| Compound | Space group | Case | lab value | Method | Remark | Result |
|---|---|---|---|---|---|---|
| CaMgMo2N6 | P1 | - | - | PBEsol | doubtful: it relaxed to a cell whose proportions differ from the given one's by over 8%; without LO-TO splitting | highest optical phonon frequency at Γ 1425 cm^-1 |
| tetragonal Al₃Ru₂ | I4/mmm | at a pressure of 7.5 GPa | - | r²SCAN+SOC | - | density of states N(E) averaged over approximately E_F ± 0.2 eV 0.228 states/eV per atom |
| V3W | Immm | - | - | r2SCAN | - | mean atomic volume 14.0 Å³ per atom |
| Hf2Ir2Co2InSn | P-4m2 | - | - | WC | - | net magnetic moment μ 0.37 μB/atom |
| tetragonal Al₄Hf₂Y | I4/mmm | +1.6% (001) biaxial strain, out-of-plane dimension fixed | - | HSE06 | - | density of states N(E) averaged over approximately E_F ± 0.2 eV 0.532 states/eV per atom |
| cubic BaSbO₃ | Pm3̄m | at a pressure of 2 GPa | - | PBEsol | - | mean atomic volume 14.9 Å³ per atom |
| orthorhombic PtSnS₄ | Imma | - | - | SCAN | - | harmonic mean of the directional hole effective masses 0.658 mₑ |
| Fe6Mn3PdNi2 | P4/mmm | - | - | SevenNet-0 (machine-learned potential) | - | lowest q = 0 optical phonon frequency ν_opt (minus sign if imaginary) 53.20 cm^-1 |
| Sn2TiO4 | P42/mbc | +1.5% biaxial strain in the (001) plane | unstrained Sn2TiO4 (P42/mbc): band gap 1.5 eV (powder, surface photovoltage spectroscopy) | PBE0 | - | calculated smallest direct gap 2.816 eV |
| cubic Cu₇LaO₁₂ | Im3̄ | - | - | MACE-MPA-0 (machine-learned potential) | - | bulk modulus B 167 GPa |
| Rh8Au | I4/mmm | -2% biaxial strain in the (001) plane | - | GFN1-xTB (tight binding) | - | mean atomic volume 14.4 Å³ per atom |
| hexagonal AlY₂BN₄ | P6̄m2 | fixed In₂AlBN₄ cell | - | r2SCAN | - | density of states N(E) averaged over approximately E_F ± 0.2 eV 0.473 states/eV per atom |